DFT results

- MoBrCl$_2$ (Cmcm): r2SCAN+U+rVV10 largest atomic moment 2.10 μB, magnetisation 0.00 T, lead of parallel spins over the best other order -138 meV per magnetic atom
- NpGa2 (P63/mmc): r2SCAN meta-GGA largest atomic moment 3.82 μB, magnetisation 0.00 T, size of the spin polarisation at Fermi level 0.0 %, lead of parallel spins over the best other order -175 meV per magnetic atom [experimental value: NpGa2 (P6/mmm): ordered moment 2.39 μB (for Np, Mössbauer spectroscopy and magnetization)]
- tetragonal molybdenum dioxide: r2SCAN+U largest atomic moment 1.24 μB, magnetisation 0.67 T, size of the spin polarisation at Fermi level 100 %, lead of parallel spins over the best other order 54 meV per magnetic atom
- Cs$_2$V$_5$O$_{13}$ (I4mm): r2SCAN+U largest atomic moment 0.61 μB, magnetisation 0.00 T, lead of parallel spins over the best other order -5 meV per magnetic atom
- Sr2Fe3O4Cl2 (I4/mmm): r2SCAN+U largest atomic moment 3.42 μB
- Li$_2$Mn$_4$CdP$_4$ (P$\bar{4}$m2): r2SCAN meta-GGA largest atomic moment 3.79 μB, magnetisation 0.00 T, lead of parallel spins over the best other order -521 meV per magnetic atom
- Ba$_2$MnFeO$_5$ (Pma2): r2SCAN meta-GGA largest atomic moment 3.48 μB, magnetisation 0.00 T, lead of parallel spins over the best other order -192 meV per magnetic atom
- Ca$_4$Gd$_3$At$_{17}$ (Cm): r2SCAN meta-GGA (remark: the magnetic order is undecided) largest atomic moment 7.03 μB, magnetisation 0.20 T, lead of parallel spins over the best other order 0.0 meV per magnetic atom
- FeCl$_3$ (iron(III) chloride) (R$\bar{3}$c): r2SCAN+U largest atomic moment 4.01 μB, magnetisation 0.00 T, lead of parallel spins over the best other order -131 meV per magnetic atom [experimental value: FeCl3 (R-3): ordered moment 4.3 μB (for Fe, 4.2 K)]
- EuDyCuS$_3$ (Pnma): r2SCAN meta-GGA (remark: 4f moments left out; the magnetic order is undecided) largest atomic moment 6.81 μB, magnetisation 0.64 T, size of the spin polarisation at Fermi level 78 %, lead of parallel spins over the best other order 0.0 meV per magnetic atom
- Sc$_2$CrBe$_3$ (P6$_3$/mmc): r2SCAN meta-GGA largest atomic moment 2.83 μB, magnetisation 0.00 T, size of the spin polarisation at Fermi level 0.0 %, lead of parallel spins over the best other order -69 meV per magnetic atom
- MnNi$_5$Cu$_3$Zn (Cm): r2SCAN meta-GGA largest atomic moment 3.62 μB, magnetisation 0.56 T, size of the spin polarisation at Fermi level 39 %, lead of parallel spins over the best other order 4.1 meV per magnetic atom
- MnSO$_4$·H$_2$O (C2): r2SCAN+U largest atomic moment 4.18 μB, magnetisation 0.00 T, lead of parallel spins over the best other order -2 meV per magnetic atom
- CaFe$_2$PN$_4$ (I$\bar{4}$2m): r2SCAN meta-GGA largest atomic moment 3.30 μB, magnetisation 0.00 T, size of the spin polarisation at Fermi level 0.0 %, lead of parallel spins over the best other order -223 meV per magnetic atom
- LTT Pr$_2$NiO$_4$: r2SCAN+U (remark: 4f moments left out) largest atomic moment 1.61 μB, magnetisation 0.00 T, lead of parallel spins over the best other order -121 meV per magnetic atom
- LiFeF$_3$ (P$\bar{1}$): DFT (PBE) largest atomic moment 3.42 μB, magnetisation 0.00 T, lead of parallel spins over the best other order 0.0 meV per magnetic atom
- stibivanite (VSb2O5) (C2/c): r2SCAN+U largest atomic moment 0.70 μB, magnetisation 0.00 T, lead of parallel spins over the best other order -4 meV per magnetic atom
- Mn$_2$Fe$_6$O$_{11}$ (C2/m): r2SCAN meta-GGA largest atomic moment 3.69 μB, magnetisation 0.02 T, size of the spin polarisation at Fermi level 4 %, lead of parallel spins over the best other order -219 meV per magnetic atom
- Mn3Rh4Te (R-3m): r2SCAN meta-GGA largest atomic moment 4.07 μB, magnetisation 1.46 T, size of the spin polarisation at Fermi level 100 %, lead of parallel spins over the best other order 25 meV per magnetic atom
- FeVTe3 (P21/m): r2SCAN+rVV10 largest atomic moment 3.04 μB, magnetisation 0.00 T, size of the spin polarisation at Fermi level 0.0 %
- PaBeSi (P6$_3$/mmc): r2SCAN meta-GGA (remark: the magnetic order is undecided) largest atomic moment 0.47 μB, magnetisation 0.15 T, size of the spin polarisation at Fermi level 11 %, lead of parallel spins over the best other order 1 meV per magnetic atom
- spinel cobalt orthogermanate: HSE06 hybrid DFT largest atomic moment 2.63 μB, magnetisation 0.97 T [experimental value: ordered moment 3.2 μB (spinel, for Co, neutron diffraction)]
- Rb$_3$NiS$_3$ (C2/m): r2SCAN meta-GGA largest atomic moment 1.47 μB, magnetisation 0.00 T, lead of parallel spins over the best other order -75 meV per magnetic atom
- Ti$_4$Co$_7$Si$_3$ (R$\bar{3}$): r2SCAN meta-GGA largest atomic moment 1.23 μB, magnetisation 0.49 T, size of the spin polarisation at Fermi level 100 %, lead of parallel spins over the best other order 144 meV per magnetic atom